Calculated properties

When Ni9In2GaN3 (space group P-3m1) is calculated with PET-OMat-S (machine-learned potential) (remark: without LO-TO splitting), the ω_max(Γ) is 577 cm^-1.

We ran r2SCAN on AlBSb2 (space group R3m) (+1.5% equibiaxial strain in (10-10)) and found that its c is 41.02 Å, its density ρ is 4.816 g/cm^3, its mean distance to the closest neighbouring atom is 2.427 Å, its distance from antimony to the closest atom in its first coordination shell is 2.299 Å, its longest Sb bond length in the first coordination shell is 2.717 Å and its strain along the (10-10) plane normal is -0.775 %.

We ran HISS+SOC on Au4Si (space group I4/m) and found that its D(E) averaged from about 0.2 eV below to about 0.2 eV above EF is 0.191 states/eV per atom.

When TaNbFe4 (space group P-3m1) is calculated with PBEsol (remark: doubtful), the E_f is -0.24 eV atom⁻¹.

We ran OFR2 on PbVO3 (space group P4/mmm) and found that its mean atomic volume is 11.4 Å³ per atom. Experimentally, PbVO3 (P4mm) has a volume of 13.49 Å³/atom (293 K, diffraction).

When B7As3Bi4 (space group R3m) is calculated with PET-OMAD-S (machine-learned potential), the C44 is 55.31 GPa, the Hill-averaged Poisson ratio is 0.228, the polycrystalline longitudinal sound velocity is 4.848 km s⁻¹, the isotropic aggregate VS is 2.877 km s⁻¹ and the Debye temperature (elastic) is 367.0 K.

We ran HSEsol on NaLiZnO2 (space group P3m1) (ε_[0001] = -2.4%, uniaxial) and found that its theoretical band gap is 3.31 eV.

We ran r2SCAN on Na4Y2ScInS8 (space group C2/m) and found that its distance from yttrium to the closest atom in its first coordination shell is 2.720 Å and its longest Y bond length in the first coordination shell is 2.733 Å.

We ran r²SCANh on IrAsTe (space group Pca2_1) (ε_[010] = -1.5%, uniaxial) and found that its theoretical band gap is 1.51 eV.

When Ti2As (space group Pnma) is calculated with LDA, the D(E) averaged from about 0.4 eV below to about 0.4 eV above EF is 0.865 states/eV per atom.

We ran r2SCAN on CsVCl6 (space group F-43m) and found that its energy difference ΔE with respect to the R-3m phase is -5.40 meV/atom.

We ran PET-MAD-S 1.6 (machine-learned potential) on Pd12Sn3Sb (space group Fmm2) and found that its lowest zone-centre optic mode frequency (negative when imaginary) is 44.10 cm^-1.